Computed values

beryllium telluride (F-43m) by dielectric-dependent hybrid r2SCAN -> computed bandgap including spin-orbit coupling 2.75 eV [expt.: band gap = 2.7 eV (zincblende)]
stannous telluride (Fm-3m) by HSE06 -> computed bandgap including spin-orbit coupling 0.25 eV [expt.: band gap = 0.18 eV]
copper thiogallate (I-42d) by HSE06 -> computed bandgap including spin-orbit coupling 2.19 eV [expt.: band gap = 2.4 eV (chalcopyrite)]
silver aluminium diselenide (I-42d) by dielectric-dependent hybrid r2SCAN -> computed bandgap including spin-orbit coupling 2.81 eV [expt.: band gap = 2.7 eV (powder, diffuse reflectance)]
CuBSe2 (I-42d) by r2SCAN+rVV10 -> computed bandgap including spin-orbit coupling 1.64 eV
SnO2 (P42/mnm) by dielectric-dependent hybrid r2SCAN -> computed bandgap including spin-orbit coupling 4.00 eV [expt.: band gap = 3.8 eV (rutile, powder, UV-vis-NIR diffuse reflectance)]
CuInS2 (I-42d) by HSE06 -> computed bandgap including spin-orbit coupling 1.20 eV [expt.: band gap = 1.53 eV (chalcopyrite)]